formula & space group & system & functional & remark & volume per atom [Å³/atom] & observed \\
\hline
tetragonal PtCdC$_2$ & P4/nmm & pressurized to 15 GPa & PET-OMat-S (machine-learned potential) & doubtful: it relaxed to a cell whose proportions differ from the given one's by over 8% & 12.6 & - \\
A-type yttrium oxide & - & ε$_{biax}$ = -0.5% in the (0001) plane & revPBE & - & 13.9 & unstrained Y2O3 (Ia-3): volume 14.90 Å³/atom (295 K, diffraction) \\
rhombohedral MgZnO$_2$ & R3m & ε$_{biax}$ = -1.2% in the (0001) plane & RPBE & - & 12.5 & - \\
rhombohedral MgCdSn$_2$O$_6$ & R3 & pressurized to 16 GPa & SevenNet-l3i5 (machine-learned potential) & - & 11.4 & - \\
TiSiC2 & P3m1 & -2% biaxial strain in the (0001) plane & LDA & - & 11.1 & - \\
Pt2NiAg2Cu7 & Pmmm & - & PBE & - & 13.5 & - \\
tetragonal mercuric bromide & P4$_2$/nmc & ε$_{biax}$ = -1% in the (001) plane & r2SCAN+D3(BJ) & - & 32.9 & unstrained HgBr2 (Cmc21): volume 32.73 Å³/atom (diffraction) \\
hexagonal Au$_2$Al & P6$_3$/mmc & - & PBE+D4 & - & 16.4 & - \\
Pd3Au3Sn2 & R-3m & - & MACE-MPA-0 (machine-learned potential) & - & 18.4 & - \\
ZrTiCu2 & Amm2 & -0.8% biaxial strain in the (100) plane & PBEsol & - & 15.4 & - \\
orthorhombic Sc$_2$Mo$_4$Al$_3$C$_3$ & Cmcm & ε$_{biax}$ = +0.8% in the (001) plane & PBE & - & 14.4 & - \\
MgZn2O3 & Cmc21 & Cmc21 order with 33% unlike pairs & rigid-ion Morse (force field) & - & 11.8 & - \\
tetragonal BaPd$_2$CSe & P4mm & ε$_{biax}$ = +1% in the (100) plane & PET-MAD-S 1.6 (machine-learned potential) & - & 19.9 & - \\
rhombohedral In$_5$GaAlN$_7$ & R3m & - & GFN1-xTB (tight binding) & - & 15.9 & - \\
trigonal In$_3$NAsSb & P3m1 & pressurized to 1.5 GPa & r2SCAN & - & 25.2 & - \\
cubic ZrTi$_3$N$_4$ & Pm$\bar{3}$m & ε_[001] = -2%, uniaxial & MACE-MPA-0 (machine-learned potential) & - & 10.3 & - \\
tetragonal PbTiO$_2$Se & P4mm & - & PBEsol & - & 17.4 & - \\
CsCl-type ScRu & - & ε_[110] = +1.5%, uniaxial & PBEsol & - & 16.0 & unstrained ScRu (Pm-3m): volume 16.43 Å³/atom (diffraction) \\
Mg3Nd3Y7Cr & P63/mmc & - & PBE & - & 30.1 & - \\
monoclinic Ta$_4$Ge$_3$ & C2/m & - & PBE & - & 17.9 & - \\
hexagonal boron nitride & P6$_3$/mmc & ε$_{biax}$ = +1% in the (0001) plane & r2SCAN+rVV10 & - & 9.1 & unstrained BN (P63/mmc): volume 9.04 Å³/atom (diffraction) \\
orthorhombic Ta$_3$Nb$_5$N$_8$ & Imm2 & ε_[001] = -2.4%, uniaxial & PBE & - & 10.6 & - \\
rhombohedral CdZnSe$_2$ & R3m & - & Stillinger-Weber (force field) & - & 25.1 & - \\
cubic rubidium tin bromide & Pm$\bar{3}$m & ε$_{biax}$ = -0.5% in the (111) plane & PET-MAD-S 1.6+D3(BJ) (machine-learned potential) & - & 38.2 & - \\
HfTi2Ni2Si3 & Pm & +1% biaxial strain in the (001) plane & PBEsol & - & 14.2 & - \\
rhombohedral Ga$_3$Al$_2$SbAs$_4$ & R3m & - & GFN1-xTB (tight binding) & - & 24.0 & - \\
rhombohedral Sn$_2$GeSi & R3m & ε$_{biax}$ = +3.6% in the (0001) plane & LDA & - & 28.4 & - \\
monoclinic GeSi$_3$O$_8$ & C2/m & - & LDA & - & 8.1 & - \\
orthorhombic HZO & Pmmn & ε_[010] = +1%, uniaxial & BLYP & - & 11.9 & - \\
tetragonal LaIrPb$_3$ & I4mm & - & PBE & - & 28.6 & - \\
tetragonal In$_2$AsP & P$\bar{4}$m2 & - & PBE+D3(BJ) & - & 27.1 & - \\
orthorhombic Hf$_3$Si$_3$N$_8$ & Imm2 & pressurized to 16 GPa & LDA & - & 10.2 & - \\